First-principles data

1. GeSe2 (Ibam): r2SCAN+D3(BJ) (remark: doubtful: it includes the strain energy of another functional's geometry) enthalpy of formation -0.26 eV atom⁻¹ [measured: GeSe2 (P21/c): formation enthalpy -102 kJ/mol (by combustion calorimetry in fluorine)]